compound & space group & system & functional & remark & result & experimental value \\
\hline
CuO8P2Zn2(001) slab & P-1, #2 & thickness t = 6.1 Å & GGA-PBEsol & - & electron affinity (EA) 6.49 eV & - \\
CdCs4Pb2Zn & C2/m, #12 & Al-for-Zn substitution, 1 out of 4 & HSE06 & - & substitution energy E_sub 0.66 eV & - \\
Ba2BiNbO6 & R3, #146 & neutral interstitial Nb, calculated in a cell of 30 atoms & r²SCAN & - & calculated max. energy gap near E_F 1.752 eV; calculated E_LUMO − E_HOMO 0.000 eV & Ba2BiNbO6 (double perovskite, R-3): band gap = 2.8 eV (film, 300 K, UV-vis-NIR absorption) \\
Ni5Al & P-62m & - & HISS & - & calculated bandgap energy 0.00 eV & - \\
AsCdGaS(11-20) slab & R3m, #160 & thickness t = 16.2 Å & GGA-PBEsol & - & electron affinity (EA) 4.23 eV & - \\
K2PtSb2 & Cmcm, #63 & - & r2SCAN+D3(BJ)-ATM & - & calculated bandgap energy 0.49 eV & - \\
Ag3Ca2In2(100) slab & C2/m, #12 & thickness t = 5.1 Å & LDA & - & work function Φ 3.13 eV & - \\
N6WZr3 & Cmc21, #36 & neutral Ar at an interstitial site, 40-atom cell, μ_i = μ_i(pure element) & optB88-vdW & doubtful: it includes the strain energy of another functional's geometry & defect formation enthalpy ΔH_f 7.94 eV & - \\
Ga3La4Rh & Pmm2, #25 & neutral La vacancy (next to 5 Ga and 2 Rh), calculated in a cell of 32 atoms & r²SCAN & - & mean density of states in a window of roughly ±0.4 eV centred on E_F 0.870 states/eV per atom & - \\
Al2In2N3P & Pm, #6 & As-for-N substitution (site 1 of 3), 1 out of 12 & BEEF-vdW & - & mean density of states in a window of roughly ±0.4 eV centred on E_F 0.042 states/eV per atom & - \\
HgS2SeZn2 & R3m, #160 & - & GGA-PBEsol & - & C44 20.17 GPa; Hill-averaged Poisson ratio 0.338; aggregate compressional wave velocity V_P 4.023 km/s; transverse wave speed c_T in a polycrystalline solid 1.992 km/s; Debye temperature (elastic) 237.3 K & - \\
half-Heusler BiPdYb & - & neutral Yb-on-Bi antisite defect, calculated in a cell of 24 atoms & r²SCAN & doubtful & mean radial displacement of the defect's first coordination shell (positive outward) -0.030 angstrom & - \\
Cd6SSe2Te3 & Pmm2, #25 & Cl-for-Se substitution, 1 out of 4 & HSE06 & - & substitution energy E_sub 0.81 eV & - \\
ordered Ga0.375Al0.625P & R3m, #160 & neutral Al-on-P antisite defect (site 7 of 8), 48-atom cell, μ_i = μ_i(pure element) & HSE06 & doubtful: it includes the strain energy of another functional's geometry & defect formation enthalpy ΔH_f 4.61 eV & - \\
Ti5AuIn4 & P4/mmm & (101) surface, 11.7 Å film & OFR2 & - & mean density of states in a window of roughly ±0.2 eV centred on E_F 0.987 states/eV per atom & - \\
GeInTe & R-3m, #166 & sheet, 1L & optB86b-vdW & - & electron affinity (EA) 5.13 eV & - \\
CuGa3Y2Zn4 & P-4m2, #115 & - & r²SCAN & - & mean density of states in a window of roughly ±0.4 eV centred on E_F 0.324 states/eV per atom & - \\
W2MoVTe8 & P3m1 & neutral V-on-W antisite (site 1 of 2), 36-atom cell & GGA-PBEsol & doubtful: the moment doesn't fit the electron count, so bands are partly filled on this k-mesh & net spin magnetic moment per cell 3.524 Bohr magnetons; largest local spin magnetic moment μ_spin 1.222 Bohr magnetons & - \\
BaCuO2 & P4/mmm & neutral Ba vacancy, 32-atom cell, from the pure elements & GGA-PBEsol & - & defect formation enthalpy ΔH_f 7.45 eV & - \\
ordered K2.5Li0.5Sb(10-10) slab & R-3m, #166 & thickness t = 5.1 Å & HISS & - & electron affinity (EA) 1.52 eV & - \\
2H-NbSe2 & - & I-for-Se substitution, 1 out of 16 & LDA & doubtful: the cells may differ in a second way, such as a distortion that only some of them made, so their differences needn't come from the stated change & mean density of states in a window of roughly ±0.4 eV centred on E_F 0.617 states/eV per atom & - \\
Ru4ScZr3(10-10) slab & R-3m, #166 & thickness t = 3.9 Å & r²SCAN & - & avg. NN distance r_NN 2.539 angstrom; slab thickness d between the centres of the outermost atoms 3.091 angstrom; smallest interatomic separation 2.406 angstrom & - \\
BaPdZn2 & Cmcm, #63 & - & r2SCAN+SOC & doubtful: it includes the strain energy of another functional's geometry & ΔH_f -0.47 eV atom⁻¹ & - \\
As2Au3H3La3P & R3, #146 & - & r²SCAN & - & average volume per atom 18.5 Å³/atom & - \\
Li4O5Se(001) slab & C2/c, #15 & thickness t = 7.8 Å & r²SCAN & - & electron affinity (EA) 2.19 eV & - \\
CoFeMn2(100) slab & I4/mmm, #139 & thickness t = 5.2 Å & HSE06 & - & calculated bandgap energy 0.00 eV & - \\
GaIr6Ru & P4/mmm, #123 & Zn-for-Ga substitution, 1 out of 4 & HSE12s & - & mean density of states in a window of roughly ±0.4 eV centred on E_F 0.467 states/eV per atom & - \\
Ge4MoSi4Ti2W & C222, #21 & - & HSE06 & - & aggregate compressional wave velocity V_P 6.547 km/s; transverse wave speed c_T in a polycrystalline solid 3.974 km/s; Debye temperature (elastic) 536.5 K & - \\
F6KOs & R-3m, #166 & - & r²SCAN & - & lowest photon energy hν with α ≥ 10 μm⁻¹ 4.488 eV; reflectance at 589 nm 6.660 %; RI at 589 nm 1.696; imaginary refractive index (589 nm) 0.000; RI at 193 nm 1.386; imaginary refractive index (193 nm) 0.148 & - \\
Ge2V & P6222, #180 & - & r²SCAN & - & crystal density 7.535 g/cc; avg. NN distance r_NN 2.584 angstrom; cell length a 4.777 angstrom; c-axis lattice parameter 6.564 angstrom; average bond length from Ge to its 10 closest atoms 2.689 angstrom & a = 4.806, c = 6.634 Å (C40 (CrSi2 type), metastable, synthesized at high pressure, X-ray powder diffraction) \\
C2N2H5Cl & Cmc21, #36 & sheet, 3 ML & HSE06+D3 & doubtful & electron affinity (EA) 3.45 eV & - \\
Fe2RhZr3 & P4/mmm, #123 & - & HSE06 & - & calculated bandgap energy 0.00 eV & - \\